Mo₂WNbS₈ (Pm, #6) by PBE+D3(BJ) -> average interlayer spacing 5.889 Å
β-Ga2Se3 (Cc), (010) surface, 11.7 Å film by HSE06@PBE -> electron affinity χ 3.77 eV
NbTa₅Co₂S₁₂ (P321, #150) by RPBE -> electronic density of states near the Fermi level (within about 0.4 eV) 0.461 states/eV per atom
(112̄0) delafossite copper(I) gallium oxide surface, film thickness 4.5 Å by GGA-PBEsol -> surface energy γ 1.17 J/m^2
(112̄0) In₃GaAs₄ surface (R3m, #160), film thickness 8.6 Å by HSE06+D3(BJ)-ATM -> theoretical minimum direct band gap 1.438 eV; vs experiment: bulk In0.75Ga0.25As (alloy, F-43m): band gap 0.57 eV (12 K, band-to-band photoluminescence peak)
Zr3C2N (P-31m) by r²SCAN -> electronic density of states near the Fermi level (within about 0.4 eV) 0.309 states/eV per atom
TiSeTe (P3m1, #156) by PBE+D3(BJ) -> electronic density of states near the Fermi level (within about 0.2 eV) 0.417 states/eV per atom, average Fermi velocity 3.896 10⁵ m/s
SnSi₁₁ (Cm, #8) by GFN1-xTB (tight binding) -> Voigt–Reuss–Hill shear modulus 42.45 GPa, polycrystalline Young's modulus (Hill) 108.4 GPa, Voigt-Reuss-Hill Poisson ratio ν_VRH 0.277, Vickers hardness HV from an empirical formula 6.409 GPa
ZnMgO₂ (P4̄m2, #115), Al at the Mg position, 1 out of 8 by GGA-PBEsol -> theoretical largest energy gap near the Fermi level 1.802 eV, theoretical HOMO-LUMO energy gap ΔEHL 0.000 eV; vs experiment: Mg0.5Zn0.5O (alloy): band gap 4.5 eV (film)
WTa (Cmmm, #65) by GGA-PBEsol -> electronic density of states near the Fermi level (within about 0.2 eV) 0.762 states/eV per atom, average Fermi velocity 6.273 10⁵ m/s
perovskite KMgF3 (Pm-3m) by GW (G0W0@PBE) -> theoretical Eg 11.28 eV
half-Heusler CoZrSb by GGA-PBE -> cell volume per atom 18.9 Å³ per atom